Calculated properties

Er2OS2 (space group P21/c); HSE06; mean atomic volume: 18.6 Å^3/atom
Cu3TaTeS3 (space group R3m); HSE06; mean atomic volume: 22.9 Å^3/atom
La2SnS5 (space group Pbam); r2SCAN+rVV10; mean atomic volume: 22.5 Å^3/atom
Li3CuFe2O6 (space group C2/m); r²SCAN; mean atomic volume: 8.9 Å^3/atom
AlVO3 (space group R3c); HSE06; mean atomic volume: 9.3 Å^3/atom
Zr2W3Si4 (space group Pnma); r²SCAN; mean atomic volume: 15.6 Å^3/atom
La5AlTe4 (space group I4/m); r2SCAN+rVV10; mean atomic volume: 33.8 Å^3/atom
DyTiGe (space group P4/nmm); r²SCAN; mean atomic volume: 20.9 Å^3/atom [measured: volume = 20.63 Å³/atom (diffraction)]